Calculated properties

formula & symmetry & case & method & volume [Å³ per atom] & experimental value \\
\hline
thortveitite-type In$_{2}$Si$_{2}$O$_{7}$ & - & - & r2SCAN meta-GGA & 12.0 & volume = 11.89 Å³/atom (300 K, diffraction) \\
RbInTe2 & I4/mcm & - & r2SCAN+rVV10 & 35.9 & - \\
Th2AlSi2 & P4/mbm & - & r2SCAN meta-GGA & 22.3 & - \\
tetragonal Ga$_{3}$Nb$_{5}$ & I4/mcm & spin-unpolarized & r2SCAN meta-GGA & 16.9 & Ga3Nb5 (I4/mcm): volume = 16.78 Å³/atom (diffraction) \\